Ca$_3$MoO$_6$ in R$\bar{3}$, #148 / r²SCAN / mass per unit volume: 3.76 g/cm3 / energy relative to competing phases: -1 meV/atom / cohesive energy of the solid: 5.83 eV per atom
potassium aurate in Pmmm, #47 / r²SCAN / mass per unit volume: 7.01 g/cm3 / cohesive energy of the solid: 3.40 eV per atom; vs observed: density 7.06 g/cm³ (X-ray powder diffraction)
zirconium diiodide in Pmn2$_1$, #31 / r2SCAN+rVV10 / mean atomic volume: 32.2 Å³ per atom; vs observed: volume 31.73 Å³/atom (diffraction)
SrMg$_2$Rh$_3$ in P6/mmm, #191 / r²SCAN / net magnetization: 0.00 μ_B/atom
Y$_2$NiFeO$_6$ in P2$_1$/c, #14 / a study of an altermagnet's splitting in HSE06 (with r2SCAN's k-mesh correction) (remark: from a coarse k-mesh) / HSE06 mean altermagnetic band splitting: 0.069 eV
KLi$_2$MnF$_6$ in P2/m, #10 / r2SCAN+U / mean atomic volume: 12.6 Å³ per atom
AgCuI2 in I-42d / HSE / calculated minimum direct band gap: 2.43 eV
LiEuBrCl2 in Pnma / r2SCAN+U, with Eu²⁺ and U = 5 eV / position of the lowest unoccupied 4f level (r2SCAN+U): 11.7 eV / r2SCAN+U energy of the highest occupied 4f state: 1.3 eV
Ni$_7$Pd in P4/mmm, #123 / r²SCAN / net magnetization: 0.69 μ_B/atom
Li$_3$Fe$_5$S$_8$ in P$\bar{4}$2m, #111 / r2SCAN+rVV10 / mass per unit volume: 3.00 g/cm3 / cohesive energy of the solid: 4.14 eV per atom
Rb$_2$CuTaS$_4$ in C2, #5 / r2SCAN+rVV10 / mass per unit volume: 4.11 g/cm3 / energy relative to competing phases: -12 meV/atom / cohesive energy of the solid: 4.58 eV per atom
zinc indium selenide in I$\bar{4}$, #82 / r²SCAN / mean atomic volume: 27.5 Å³ per atom; vs observed: volume 26.60 Å³/atom (diffraction)
LaMoN$_3$ in Pbcm, #57 / HSE / calculated energy band gap: 2.04 eV
KNaPtC$_2$ in P6$_3$mc, #186 / r²SCAN / shear modulus μ: 18 GPa / E-modulus: 49 GPa
Mn$_6$FeOsGe in Pmn2$_1$, #31 / r²SCAN / formation energy from the elements: -0.06 eV per atom
Ac$_3$Bi$_2$Sb in I4/mmm, #139 / r²SCAN / mass per unit volume: 8.34 g/cm3 / energy relative to competing phases: 2 meV/atom / cohesive energy of the solid: 4.32 eV per atom / DOS at E$_F$: 0.019 per eV per atom
VNi$_3$B$_4$ in P6$_3$/m, #176 / GGA-PBE / mean atomic volume: 8.6 Å³ per atom
lithium niobite in P6$_3$/mmc, #194 / r2SCAN+D4 / formation energy from the elements: -2.65 eV per atom
Gd2AuON in P3m1 / r²SCAN / mass per unit volume: 9.40 g/cm3 / cohesive energy of the solid: 5.83 eV per atom
LuAgTe2 in P-3m1 / r2SCAN+rVV10 / net magnetization: 0.00 μ_B/atom
Mg$_2$ThTe$_4$ in I422, #97 / HSE / calculated energy band gap: 1.06 eV
Tl2BaSnSe4 in I-42m, no. 121 / r2SCAN+rVV10 / net magnetization: 0.00 μ_B/atom
CsKCa2F6 in Imm2 / r2SCAN0 / formation energy from the elements: -3.78 eV per atom
Cs$_3$SbO$_3$ in P6$_3$, #173 / r2SCAN+rVV10 / mass per unit volume: 4.79 g/cm3 / energy relative to competing phases: 95 meV/atom / cohesive energy of the solid: 3.57 eV per atom